Simulation summary

With PBEsol, we obtain for tetragonal Ti2AuCu (space group P4mm) a formation energy per atom of -0.32 eV atom⁻¹.
With PBE, we obtain for monoclinic HfO2 (space group P2_1/c) a formation energy per atom of -3.55 eV atom⁻¹. When HfO2 (P21/c) is measured, the formation enthalpy is -1145 kJ/mol, or -3.955 eV/atom (298 K, Barin thermochemical tables).
Calculations on cubic Hf3ScN4 (space group Pm-3m) with PBEsol yield a formation energy per atom of -1.98 eV atom⁻¹.
Calculations on Sn2SiGeO8 (space group Pmmm) with LDA (remark: doubtful: it includes the strain energy of another functional's geometry) yield a formation energy per atom of -2.13 eV atom⁻¹.
With r2SCAN+D3(BJ), we obtain for rhombohedral InGaSeTe (space group R3m) a formation energy per atom of -0.47 eV atom⁻¹.
With PBE, we obtain for rhombohedral TaNb2N3 (space group R32) a formation energy per atom of -1.16 eV atom⁻¹.
With PBEsol, we obtain for trigonal ordered Sn0.5Ge0.25Si0.25 (space group P3m1) a formation energy per atom of 0.18 eV atom⁻¹.
With rev-vdW-DF2, we obtain for TaNbCN (space group I-4m2) (remark: doubtful: it includes the strain energy of another functional's geometry) a formation energy per atom of -0.96 eV atom⁻¹.